bixbyite In₂O₃ in Ia3̄, no. 206 | DFT-PBEsol | a-axis length 10.17 Å | ρ_calc 7.008 g/cm3 | mean distance to the closest neighbouring atom 2.145 Å | smallest separation between any indium atom and another atom 2.140 Å [measured: a = 10.09 Å (powder, X-ray diffraction), density 7.18 g/cm³ (bcc)]
Cs₃SbAsCl₉ in P3m1, no. 156 | PBE+D3(BJ) | formation energy from the elements -1.69 eV/atom
InS, two-dimensional (2D) nanosheet, -0.75% in-plane uniaxial strain perpendicular to the shortest lattice vector | DFT-PBE (remark: doubtful) | m_h* (harmonic average over directions) 3.839 m_0
ZrPdSi₂ in P4/mmm, no. 123, lattice parameters set to ZrNiSi₂ values | DFT-PBE | DOS within ~0.2 eV of E_F 0.409 states/eV per atom | average v_F 5.537 10⁵ m/s
PbSiGe2 in P3m1 | PET-OMat-S (machine-learned potential) | Voigt–Reuss–Hill shear modulus 22.18 GPa | Young's modulus E in the Hill approximation 57.44 GPa | single-crystal elastic constant C11 75.49 GPa | single-crystal elastic constant C12 32.40 GPa | single-crystal elastic constant C13 28.92 GPa | single-crystal elastic constant C33 88.75 GPa
CaFeCoP2 in I-4m2, on the lattice of CaFeCoAs2 | DFT-PBE | mean distance to the closest neighbouring atom 2.439 Å | average distance from the P site to its 4 nearest neighbors 2.245 Å
NbC in P6̄m2, no. 187, lattice parameters set to WC values | DFT-PBEsol (remark: without LO-TO splitting) | highest optical phonon frequency at Γ 629 cm-1 [measured: unstrained NbC (Fm-3m): zone-centre TO phonon 17 THz (zone-centre optical mode, TO and LO not distinguished)]
Pt₇NiGe₃Si₅ in Pm, no. 6 | MACE-MPA-0 (machine-learned potential) (remark: without LO-TO splitting) | highest optical phonon frequency at Γ 362 cm-1
Hf₂Ge₂PI in P4mm, no. 99 | DFT-PBE | compression modulus 57 GPa
Sc₂InN₃ in Immm, no. 71, [100], [010] shear strain component = +2.25% | DFT-HSE06 | calculated electronic band gap 2.25 eV
BiSbTe₃, two-dimensional (2D) nanosheet, under an in-plane biaxial strain of +3.2% | PBE+rVV10L | valence band maximum below the vacuum level 5.27 eV
Au2Na in Fd-3m | DFT-r2SCAN | ρ_calc 11.45 g/cm3 | mean distance to the closest neighbouring atom 2.935 Å | a-axis length 7.851 Å | average distance from the Na site to its 16 nearest neighbors 3.291 Å [measured: a = 7.81 Å (Cu2Mg type (C15))]
In₄GaP₄As in Cm, no. 8, (001)-plane biaxial strain: -1% | DFT-PBEsol | V/N 24.5 Å3/atom
CdFeTe₂ in P4̄m2, no. 115, (001)-plane biaxial strain: +2% | DFT-PBEsol | highest spin magnetic moment among all atomic sites 3.141 μ_B
CoAuSn₈ in C222, no. 21 | DFT-PBEsol (remark: doubtful: it includes the strain energy of another functional's geometry) | formation energy from the elements -0.13 eV/atom
Mg₃Y₂Bi₄ in P4̄3m, no. 215 | DFT-PBE | V/N 37.8 Å3/atom
Ni₈SiGe₇ in Pm, no. 6, (001)-plane biaxial strain: +0.8% | DFT-PBEsol | energy difference ΔE with respect to the unstrained lattice 1.220 meV per atom | half-trace of the in-plane stress tensor (compression negative) 2.002 GPa
Ce₃Ga in Pm3̄m, no. 221 | DFT-r2SCAN (remark: doubtful: it includes the strain energy of another functional's geometry) | formation energy from the elements -0.29 eV/atom
Ge₅C₇ in Cm, no. 8, (010)-plane biaxial strain: -0.75% | DFT (LDA) | DOS within ~0.4 eV of E_F 0.156 states/eV per atom
L10 FeNi | DFT-PBEsol | V/N 10.8 Å3/atom [measured: volume 11.49 Å³/atom (diffraction)]
TiSiO₄ in Cmmm, no. 65, (001)-plane biaxial strain: -1% | DFT-PBE | a-axis length 6.231 Å | lattice parameter b 6.296 Å | unit-cell parameter c 2.819 Å | ρ_calc 4.202 g/cm3 | mean distance to the closest neighbouring atom 1.831 Å | minimum distance from Ti to its nearest neighbors 1.924 Å
PbZnTe₂ in R3̄m, no. 166 | DFT (LDA) | V/N 27.4 Å3/atom
CrI₂ in P2₁, no. 4, under uniaxial strain of -3% in the [100] direction | SevenNet-l3i5+D3(BJ) (machine-learned potential) | energy difference ΔE with respect to the unstrained lattice 3.904 meV per atom | uniaxial stress σ (positive in tension) -1.454 GPa
AlCN₂ in P6₃/mmc, no. 194 | DFT-PBEsol | calculated electronic band gap 0.00 eV
ZrTiN₂ in C2/m, no. 12, under uniaxial strain of -4.5% in the [001] direction | DFT-PBEsol | calculated electronic band gap 0.00 eV
Hf₂SnGeO₈ in Immm, no. 71, at a pressure of 10 GPa | MACE-MPA-0 (machine-learned potential) (remark: without LO-TO splitting) | highest optical phonon frequency at Γ 809 cm-1
CaMgSi in Pnma, -1.5% biaxial strain in the (001) plane | PET-MAD-S 1.6 (machine-learned potential) | energy difference ΔE with respect to the unstrained lattice 3.671 meV per atom | half-trace of the in-plane stress tensor (compression negative) -1.756 GPa
Pb₃GeSn₂ in Imm2, no. 44 | SevenNet-0 (machine-learned potential) (remark: doubtful: it relaxed to a cell whose proportions differ from the given one's by over 8%; without LO-TO splitting) | highest optical phonon frequency at Γ 180 cm-1
NbMoN2 in R-3m | DFT-r2SCAN | formation energy from the elements -0.60 eV/atom
NbRu in P6̄m2, no. 187, lattice parameters set to MoRu values | DFT-PBE | DOS within ~0.2 eV of E_F 1.039 states/eV per atom | average v_F 4.636 10⁵ m/s
Ru₄Mo₃ in R3̄m, no. 166 | DFT-PBEsol | DOS within ~0.2 eV of E_F 1.200 states/eV per atom
CrSi2 in Fm-3m | DFT-PBE | DOS within ~0.2 eV of E_F 0.668 states/eV per atom | average v_F 4.787 10⁵ m/s | spin polarization around the Fermi energy -7.03 % | highest spin magnetic moment among all atomic sites 2.442 μ_B | ΔE relative to P6422 533.1 meV per atom